{"compound": "Pb4Cd2Se5Te", "space_group": "P-3m1", "method": "DFT-HSE06", "volume [Å³ per atom]": 28.0}
{"compound": "Fr2AsOF5", "space_group": "I4mm", "method": "DFT-HSE06", "theoretical Eg (direct) [eV]": 5.261}
{"compound": "HfTi2V2N5", "space_group": "R3m", "method": "DFT-r2SCAN", "average DOS within approximately ±0.2 eV of the Fermi level [states/eV per atom]": 0.491}
{"compound": "InAl3Sb3As", "space_group": "P3m1", "system": "-1% equibiaxial strain in (11-20)", "method": "DFT-HSE06", "theoretical band-gap energy [eV]": 0.34}
{"compound": "Sc3IrZn2", "space_group": "P4/mmm", "method": "DFT (LDA)", "theoretical band-gap energy [eV]": 0.00}
{"compound": "YbFeIn2", "space_group": "Cmcm", "method": "DFT-r2SCAN", "remark": "doubtful", "heat of formation [eV per atom]": -0.19}
{"compound": "D019 Ti3Al", "system": "-2.4% equibiaxial strain in (10-10)", "method": "HISS", "theoretical band-gap energy [eV]": 0.00, "expt.": "unstrained Ti3Al (P63/mmc): band gap 0 eV (metallic, no gap)"}
{"compound": "LaBaO2Br", "space_group": "I4mm", "method": "DFT-r2SCAN", "heat of formation [eV per atom]": -3.24}
{"compound": "HfZr2Mn3", "space_group": "P-3m1", "system": "ferromagnetic configuration", "method": "DFT-r2SCAN", "heat of formation [eV per atom]": -0.02}
{"compound": "Y2WCo2", "space_group": "Immm", "method": "DFT-PBEsol", "heat of formation [eV per atom]": -0.09}
{"compound": "Sr3PbH2", "space_group": "Cmcm", "method": "DFT-PBEsol", "volume [Å³ per atom]": 26.5}
{"compound": "Ca4Mg4Si3Ge", "space_group": "I4mm", "system": "+0.5% equibiaxial strain in (001)", "method": "SOGGA11", "E_strain [meV per atom]": 0.213, "average in-plane normal stress (+ tensile, − compressive) [GPa]": 0.388}
{"compound": "BeTe", "space_group": "F-43m", "system": "ε_[110] = -2.4%, uniaxial", "method": "DFT-r2SCAN", "theoretical band-gap energy [eV]": 2.14, "expt.": "unstrained BeTe (F-43m): band gap 2.8 eV (indirect)"}
{"compound": "ZrCo6P4", "space_group": "P-6m2", "system": "-1.2% equibiaxial strain in (10-10)", "method": "DFT (LDA)", "average DOS within approximately ±0.4 eV of the Fermi level [states/eV per atom]": 0.664}
{"compound": "YScTi2V2Ir4", "space_group": "C222", "method": "HISS", "average DOS within approximately ±0.2 eV of the Fermi level [states/eV per atom]": 0.446}
{"compound": "delta-TiH2", "space_group": "Fm-3m", "system": "ε = +2% along [110], all other strain components zero", "method": "DFT-r2SCAN", "average DOS within approximately ±0.2 eV of the Fermi level [states/eV per atom]": 0.534, "average vF [10⁵ m/s]": 1.985, "E_strain [meV per atom]": 0.446, "uniaxial tensile stress (negative in compression) [GPa]": 2.074}
{"compound": "NbSe2", "space_group": "P63/mmc", "method": "LAK", "average DOS within approximately ±0.4 eV of the Fermi level [states/eV per atom]": 0.593}
{"compound": "KNaTa2O6", "space_group": "Amm2", "system": "+3% biaxial strain parallel to (100), zero out-of-plane strain", "method": "DFT-PBEsol", "average nearest-neighbor distance [angstrom]": 2.079, "min. K–1NN distance [angstrom]": 2.780, "maximum first-shell K–neighbour separation r_max [angstrom]": 3.003}
{"compound": "C8H9N3O2Se2", "space_group": "P-1", "method": "r2SCAN+D3(BJ)", "volume [Å³ per atom]": 10.6}
{"compound": "Mg2GeO4", "space_group": "I-42d", "system": "+3% equibiaxial strain in (001)", "method": "PET-MAD-S 1.6 (machine-learned potential)", "volume [Å³ per atom]": 12.4, "expt.": "unstrained Mg2GeO4 (Fd-3m): volume 10.01 Å³/atom (diffraction)"}
{"compound": "CaAu4In2", "space_group": "I4/mmm", "system": "-3% biaxial strain parallel to (100), zero out-of-plane strain", "method": "TASK", "theoretical band-gap energy [eV]": 0.00}
{"compound": "Sr2ZrBiO6", "space_group": "P21/c", "method": "DFT-r2SCAN", "average DOS within approximately ±0.4 eV of the Fermi level [states/eV per atom]": 0.205}
{"compound": "Sr2GeO4", "space_group": "Fddd", "system": "ε_[100] = -0.8%, uniaxial", "method": "PET-OMAD-S+D3(BJ) (machine-learned potential)", "volume [Å³ per atom]": 15.4}
{"compound": "CaAgAs", "space_group": "P63mc", "method": "DFT-PBEsol", "density [g cm⁻³]": 5.795, "average nearest-neighbor distance [angstrom]": 2.742, "cell length a [angstrom]": 4.439, "unit-cell parameter c [angstrom]": 7.486, "mean Ag-site bond distance (CN = 3) [angstrom]": 2.606}